Simulation summary

At the PET-OMat-S (machine-learned potential) level, trigonal As3 Ga2 In2 Sb1 (space group P3m1) (remark: doubtful: it includes the strain energy of another functional's geometry) shows a formation energy of -0.18 eV/atom. At the DFT (r2SCAN) level, hexagonal WSi2 (space group P6222) (+2% biaxial strain in the (11-20) plane) shows a volume of 13.8 Å³/atom. When unstrained WSi2 (I4/mmm) is measured, the volume is 13.48 Å³/atom (diffraction). At the PET-OMat-S (machine-learned potential) level, CrMoN2 (space group P-3m1) shows a volume of 9.3 Å³/atom. At the DFT-LDA level, delta-HfN shows a bulk modulus of 303 GPa. As measured, it has a bulk modulus of 260 GPa. According to optB86b-vdW, awaruite (Ni3Fe) has a magnetic moment of 1.16 μB/atom. When Ni3Fe (Pm-3m) is measured, the saturation moment per atom is 1.2 μB (Cu3Au type, ordered, approximate). According to DFT (PBE), rhombohedral ordered Cs0.5Na0.5Cl (space group R-3m) has a calculated smallest direct gap of 4.595 eV. According to DFT (PBE), monoclinic Ba1 Ca1 Mg4 P4 (space group P2/m) (+1% biaxial strain in the (100) plane) has a calculated band gap of 1.21 eV. At the HSE06@PBE level, a sheet of ZnAl2S4 shows an ionization potential of 5.80 eV. At the rigid-ion Morse (force field) level, tetragonal Ba1 O6 Sr1 Ti2 (space group P4/mmm) (+2% biaxial strain in the (001) plane, other dimensions held) shows an energy relative to the unstrained cell of 10.73 meV/atom and a mean in-plane stress, positive in tension of 6.527 GPa. At the PET-OMat-S (machine-learned potential) level, orthorhombic ordered Hf0.25Zr0.75 (space group Pmmm) shows a volume of 23.0 Å³/atom. According to DFT (PBEsol), cubic Mg1 O1 (space group F-43m) (on the lattice of ZnO) (remark: doubtful) has a mean electronic relative permittivity of 3.051 and a long-wavelength refractive index (mean over directions) of 1.747. Experiment gives unstrained Mg1 O1 (periclase, Fm-3m) a refractive index of 1.74 (visible light). Experiment gives unstrained Mg1 O1 (rocksalt, Fm-3m) an electronic permittivity of 2.95 (single crystal, 295 K, infrared reflectance). According to DFT (PBE), tetragonal Fe2 O6 Sr1 Zr1 (space group P4/mmm) has a density of states within about 0.2 eV of the Fermi level of 0.535 states/eV per atom, a spin polarisation near the Fermi level of -64.15 % and a largest spin moment on one atom of 2.205 μB. According to DFT (PBE), Ge2Sb2Te5 (space group P1) (P1 order with 44% unlike pairs) has an energy relative to the Cm order of -0.575 meV/atom. According to DFT (PBEsol), rhombohedral O1 P1 Y1 Zn1 (space group R-3m) (+1.6% biaxial strain in the (10-10) plane) has a strain normal to the (10-10) plane of -1.060 %. According to rev-vdW-DF2, orthorhombic Mo2 S8 Ti1 W1 (space group Pmm2) has a formation energy of -1.06 eV/atom. According to DFT (PBE), BaCoSO (space group Cmcm) (-2% biaxial strain in the (100) plane) has a lattice constant a of 4.028 Å, a lattice constant b of 12.44 Å, a lattice constant c of 6.012 Å, a density of 5.387 g/cm³, a mean distance to the nearest neighbour of 2.254 Å and a shortest distance from Ba to its first shell of neighbours of 2.894 Å. Experiment gives BaCoSO (Cmcm) a = 3.988, b = 12.755, c = 6.107 Å (X-ray powder diffraction, on the paper's own axes). According to DFT (PBEsol), a sheet of Cl1 Cr1 O1 (+2.4% biaxial strain in its plane) has a mean distance to the nearest neighbour of 2.110 Å, a height between the outermost atoms of 4.947 Å, a shortest distance from O to its first shell of neighbours of 2.007 Å and a longest distance from O to its first shell of neighbours of 2.027 Å. According to rVV10, a sheet of Ge1 S1 Sb2 Te3 (remark: doubtful) has an electron affinity of 4.29 eV. At the DFT (PBEsol) level, Sc3In2N5 (space group C2/m) (-0.5% uniaxial strain along [001]) shows a volume of 11.7 Å³/atom. At the DFT (r2SCAN) level, rhombohedral Co2 O1 S1 (space group R-3m) (spins ferromagnetic) shows a density of states within about 0.4 eV of the Fermi level of 0.730 states/eV per atom, a spin polarisation near the Fermi level of -46.04 % and a largest spin moment on one atom of 1.610 μB. At the PET-OMat-S (machine-learned potential) level, rhombohedral ordered Al0.5Ga1.5O3 (space group R3) (-1.5% biaxial strain in the (0001) plane) shows an energy relative to the unstrained cell of 6.350 meV/atom and a mean in-plane stress, positive in tension of -6.972 GPa. According to MACE-MPA-0 (machine-learned potential), bcc Mo has a volume of 15.6 Å³/atom. Measurements on it find a volume of 15.58 Å³/atom (diffraction). At the DFT (PBEsol) level, trigonal Al1 C2 V1 (space group P3m1) (+2% uniaxial strain along [0001]) shows a magnetic moment of 0.02 μB/atom. According to DFT (PBEsol), rhombohedral C3 Ti4 (space group R-3m) (+1.5% biaxial strain in the (10-10) plane) has a density of states within about 0.2 eV of the Fermi level of 0.751 states/eV per atom, an energy relative to the unstrained cell of 2.585 meV/atom and a mean in-plane stress, positive in tension of 2.154 GPa. At the DFT (PBE) level, orthorhombic Ge1 O6 Si2 (space group C222) (-3% biaxial strain in the (100) plane) shows a volume of 14.4 Å³/atom. According to r²SCAN+D3(BJ), KI (space group Fm-3m) has a hole mass (harmonic mean over directions) of 1.054 m_e. At the DFT (PBEsol) level, Ga2AlSb3 (space group P3m1) shows a volume of 28.8 Å³/atom. At the DFT (r2SCAN) level, alpha-Ge shows a volume of 22.9 Å³/atom. Experimentally, it has a volume of 22.63 Å³/atom (298 K, diffraction). At the DFT (PBE) level, tetragonal ordered In0.2Ga0.8As (space group I-4) (remark: doubtful: it includes the strain energy of another functional's geometry) shows a formation energy of -0.31 eV/atom. According to DFT-LDA, trigonal Hf1 S1 Te1 (space group P3m1) (-1% uniaxial strain along [11-20]) has a density of states within about 0.2 eV of the Fermi level of 0.256 states/eV per atom and a mean Fermi velocity of 4.110 10⁵ m/s. At the DFT-LDA level, trigonal Se4 Sn1 V1 (space group P-3m1) (-3.6% biaxial strain in the (0001) plane) shows a magnetic moment of 0.13 μB/atom. At the DFT (PBE) level, rhombohedral ordered InP0.5Sb0.5 (space group R3m) (+2% biaxial strain in the (0001) plane) (remark: doubtful) shows a density of states within about 0.2 eV of the Fermi level of 0.063 states/eV per atom.